Computed values

Calculations on PtSeTe (space group P-3m1) (-0.75% strain applied along the [1-100] axis) with rVV10 (remark: without LO-TO splitting) yield a highest phonon wavenumber at q = 0 (without LO–TO splitting) of 190 cm^-1.
Calculations on TaV5 (space group C2/m) with r²SCAN yield a cell length a of 7.430 Å, a b of 4.287 Å, a unit cell dimension c of 5.313 Å, a ρ of 8.548 g/cc, an average nearest-neighbor distance ⟨d_NN⟩ of 2.585 Å and an average nearest-neighbor distance around Ta (CN = 8) of 2.656 Å.
With rVV10, we obtain for HgF (space group I4/mmm) (at 8 GPa) a cell volume per atom of 17 A^3/atom. Experiment gives HgF (I4/mmm) at ambient pressure a volume of 18.25 Å³/atom (diffraction).
Calculations on AuSn2 (space group R-3m) (+0.75% shear strain between [11-20] and [0001]) with rVV10 yield a density of states within about 0.2 eV of the Fermi energy of 0.507 states/eV per atom and a mean Fermi velocity ⟨v_F⟩ of 9.381 10⁵ m/s.
With PBEsol, we obtain for Al3PAs2 (space group Pmm2) a calculated energy gap of 1.1 eV.
With r²SCAN+rVV10, we obtain for NaMoAl2F6 (space group Fm-3m) a magnetization M of 0.3 μB/atom.
Calculations on ScAg2InO4 (space group P-3m1) with DSH yield a calculated E_g (direct) of 3.926 eV.
Calculations on Ba2LaBiO6 (space group C2/m) (-3% strain applied along the [010] axis) with PET-OMAD-S+D3(BJ) (machine-learned potential) yield a cell volume per atom of 16 A^3/atom.
Calculations on HfSnSe2Te2 (space group P-3m1) with LDA yield a ΔH_f of -0.6 eV atom⁻¹.
With r²SCAN, we obtain for Zr2W (space group C2/m) a calculated energy gap of 0.0 eV.
Calculations on Fe6GaGe (space group P4/mmm) with AM05 (remark: doubtful: it includes the strain energy of another functional's geometry) yield a ΔH_f of -0.1 eV atom⁻¹.
With rev-vdW-DF2, we obtain for WMoS3Te (space group P3m1) a ΔH_f of -0.7 eV atom⁻¹.
With vdW-DF2, we obtain for La6MnZnN2 (space group I4/mmm) (+2.4% biaxial strain in the (110) plane, other dimensions held) a magnetization M of 0.4 μB/atom.
With WC, we obtain for Y3InO (space group Pm-3m) (remark: without LO-TO splitting) a highest phonon wavenumber at q = 0 (without LO–TO splitting) of 405 cm^-1.
With MACE-MPA-0 (machine-learned potential), we obtain for MnW3B8 (space group Fmmm) (remark: not the ground state; doubtful: the cell and its end members may not have kept one structure) a ΔH_mix relative to MnB2 (P6/mmm) and WB2 (P6/mmm) of -36.25 meV atom⁻¹.
With sX-LDA, we obtain for LiTlCl2 (space group Cmcm) ((010) in-plane biaxial strain of +3%) a calculated energy gap of 3.9 eV.
With PBEsol, we obtain for B2 PtAl (space group Pm-3m) a cell volume per atom of 14 A^3/atom.
With LDA, we obtain for MnFe7N2 (space group I4/mmm) (remark: doubtful: it includes the strain energy of another functional's geometry) a ΔH_mix relative to Mn4N (Pm-3m) and Fe4N (Pm-3m) of -7.809 meV atom⁻¹.
Calculations on MgAgZn (space group Imma) with PBEsol yield a frequency of the lowest Γ-point optical mode (negative values denote imaginary frequencies) of 40.21 cm^-1, an electron-phonon interaction constant lambda of 0.304 and an electronic mean free path at T = 300 K of 17.08 nm.
Calculations on YLuBiO2 (space group I4mm) with PBEsol yield an elastic tensor component C33 of 119.3 GPa, an elastic tensor component C44 of 24.10 GPa, a Poisson's ratio (Hill) of 0.285, a polycrystalline longitudinal elastic wave velocity v_l of 3.837 km s⁻¹, a polycrystalline transverse sound velocity of 2.102 km s⁻¹ and a θ_D from elastic constants of 261.0 K.
Calculations on Eu2CuZn (space group R3m) with rVV10+SOC yield a magnetization M of 3.6 μB/atom.
With MEAM (force field), we obtain for CSi3 (space group P-6m2) ((0001) in-plane biaxial strain of +1.5%) a cell volume per atom of 16 A^3/atom.
With r²SCAN, we obtain for ordered Si0.5Ge2.5P4 (space group Cc) a hole eff. mass (directional harmonic avg.) of 2.515 m_e, a maximum zone-centre vibrational frequency of the computational cell of 502.9 cm^-1 and a ΔH_mix relative to Si3P4 (P31c) and Ge3P4 (P31c) of 1.228 meV atom⁻¹.
Calculations on GePbSi2C3Sn (space group Cm) with PET-OMat-S (machine-learned potential) yield a bulk modulus B_0 of 109 GPa.